Calculated properties

Na3AsS3 (P213) / r²SCAN / average volume per atom: 22.2 Å3/atom; vs measured: volume 22.45 Å³/atom (diffraction)
Rb2SiF6 (P-3m1), no spin / r²SCAN / average volume per atom: 14.9 Å3/atom
FeCl2 (Pnnm, No. 58) / r2SCAN+U / average volume per atom: 21.2 Å3/atom; vs measured: FeCl2 (R-3m): volume 21.91 Å³/atom (diffraction)
Ni4CuAs2 (Pnnm), no spin / r²SCAN / average volume per atom: 12.7 Å3/atom
TbSbTe (P4/nmm, No. 129) / GGA-PBE / average volume per atom: 28.5 Å3/atom
NbC2 (P6/mmm, No. 191) / GGA-PBE / average volume per atom: 18.4 Å3/atom
Au4BrCl3 (Pmm2) / r2SCAN+D4 / average volume per atom: 26.0 Å3/atom
Sr2MnGe2 (Cmcm, No. 63) / r²SCAN / average volume per atom: 26.1 Å3/atom
Sr4CaGaSi2 (I4/mcm, No. 140) / r²SCAN / average volume per atom: 32.6 Å3/atom
CsTiBr3 (P6_3/mmc, No. 194) / r2SCAN+rVV10 / average volume per atom: 31.3 Å3/atom; vs measured: volume 32.27 Å³/atom (diffraction)
KSnBr3 (R3c) / r2SCAN+rVV10 / average volume per atom: 36.3 Å3/atom
NiTaTe (P21/m) / r2SCAN+rVV10 / average volume per atom: 19.7 Å3/atom